HfTeS4 (C2/m) was studied in rVV10 (remark: without LO-TO splitting), where its highest zone-center phonon frequency equals 310 cm-1. sodium nitrate (R32) was studied in DFT-PBEsol (remark: without LO-TO splitting), where its highest zone-center phonon frequency equals 1361 cm-1. When NaNO3 (R-3c) is measured, the highest zone-centre phonon is 1384 cm⁻¹ (powder, film, micro-Raman). Within EAM (force field), TiAg (Pmma) (+2.4% biaxial strain in the (010) plane, other dimensions held) (remark: without LO-TO splitting) is found to have a highest zone-center phonon frequency of 211 cm-1. Within r2SCAN+D3(BJ), ordered Mg0.5Zn0.5S0.75Te0.25 (Amm2) (remark: without LO-TO splitting) is found to have a highest zone-center phonon frequency of 396 cm-1. Sn2Ge3S2Te3 (Cm) (+0.5% uniaxial strain along [100]) was studied in DFT-HSE06 (remark: without LO-TO splitting), where its highest zone-center phonon frequency equals 255 cm-1. CaAuCd3 (I4mm) was studied in PET-OMat-S (machine-learned potential) (remark: without LO-TO splitting), where its highest zone-center phonon frequency equals 144 cm-1. Within DFT-HSE06, ScZn2 (P-3m1) (remark: without LO-TO splitting) is found to have a highest zone-center phonon frequency of 248 cm-1. Within vdW-DF-cx, Mg4IrCu (I422) (at 5 GPa) (remark: without LO-TO splitting) is found to have a highest zone-center phonon frequency of 341 cm-1. ordered In0.4Ga0.2Al0.4P (I-4m2) (applied [110]–[001] shear of +0.75%) was studied in DFT-PBEsol (remark: without LO-TO splitting), where its highest zone-center phonon frequency equals 434 cm-1. Within DFT-PBEsol, NaAgTe (P6_3/mmc) (remark: without LO-TO splitting) is found to have a highest zone-center phonon frequency of 172 cm-1. CsRb3K2As2 (P3m1) (-2% uniaxial strain along [0001]) was studied in DFT-PBEsol (remark: without LO-TO splitting), where its highest zone-center phonon frequency equals 124 cm-1. RbMgCuSe2 (Cmme) was studied in DFT-PBEsol (remark: without LO-TO splitting), where its highest zone-center phonon frequency equals 337 cm-1. Within DFT-r2SCAN, ordered In2P0.5Sb0.5Bi (P-4m2) (remark: without LO-TO splitting) is found to have a highest zone-center phonon frequency of 261 cm-1. Within rVV10, ZrMoS4 (Cm) (remark: without LO-TO splitting) is found to have a highest zone-center phonon frequency of 368 cm-1. Within DFT-r2SCAN, Lu4SnC2Bi (P-6m2) (on the lattice of Lu4SnC2Sb) (remark: without LO-TO splitting) is found to have a highest zone-center phonon frequency of 507 cm-1. IrNi2ZnB (P4/mmm) was studied in HSEsol (remark: without LO-TO splitting), where its highest zone-center phonon frequency equals 749 cm-1.